1. Fe₅Co (010) in #65: r2SCAN meta-GGA work function 4.87 eV
2. Be3N2 in P63/mmc: r2SCAN meta-GGA shear modulus 189 GPa, Young's modulus 443 GPa
3. MgZn4Te5 in P3m1: r2SCAN+rVV10 volume 29.2 Å³ per atom
4. orthorhombic bismuth chromite: r2SCAN+U volume 11.7 Å³ per atom [measured: BiCrO3 (C2/c): volume 11.78 Å³/atom (7 K, diffraction)]
5. Fe₆Zn in #166: r2SCAN meta-GGA energy of formation 0.01 eV per atom
6. Si₂BP in #17: AFQMC on cohesion (with the RPA's size correction) cohesive energy by AFQMC 4.79 eV per atom, share of the cohesive energy that comes from correlation 38 %
7. NaNb6Se8 in I-42m, double counting: fixed, bands: r2scan, kelvin: 600: r2SCAN+DMFT at 600 K with a fixed double counting magnetic ions' share of the states at the poorer edge of the gap by DMFT, taken as 0 if there is no gap or a wide band sets it 0.00 %
8. NbPS in #71: r2SCAN meta-GGA shear modulus 84 GPa, Young's modulus 213 GPa
9. Ti₃AlC₄ in #221: r2SCAN meta-GGA density 4.52 g/cm³, energy above competing phases 233 meV/atom, cohesive energy 6.56 eV/atom, states at Fermi level 0.35 per eV per atom
10. BaSiP₂ in #122, light: 638, lifetime: 1, gap: HSE06, bands: semilocal: a photovoltaic cell's simulation (drift-diffusion, with HSE06's gap and AMSET on r2SCAN's bands) cell efficiency under the laser at 638 nm 10.2 %, open-circuit voltage under the laser at 638 nm 0.96 V, short-circuit current per watt under the laser at 638 nm 172 mA/W, fill factor under the laser at 638 nm 62 %
11. HfCoSn in #190, spin-restricted: r2SCAN meta-GGA volume 17.1 Å³ per atom
12. CaAgF5 in P-1, (001) surface: r2SCAN meta-GGA (remark: perhaps lowered by a distortion) surface energy 0.38 J/m²
13. Li₂PtIn₈ (101) in #123: r2SCAN meta-GGA surface energy 0.56 J/m²
14. CaCu₃Ge₄O₁₂ in #204: r2SCAN+U+rVV10 largest atomic moment 0.71 μB, magnetisation 0.19 T, lead of parallel spins over the best other order 1 meV per magnetic atom [measured: ordered moment 1.1 μB (polycrystal, for Cu, 5 K, SQUID saturation magnetization per Cu)]
15. Co₂₁In₂B₆ in #225: r2SCAN meta-GGA volume 10.1 Å³ per atom
16. Li₂SrSnTe₄ (100) in #121: r2SCAN+rVV10 surface energy 0.37 J/m²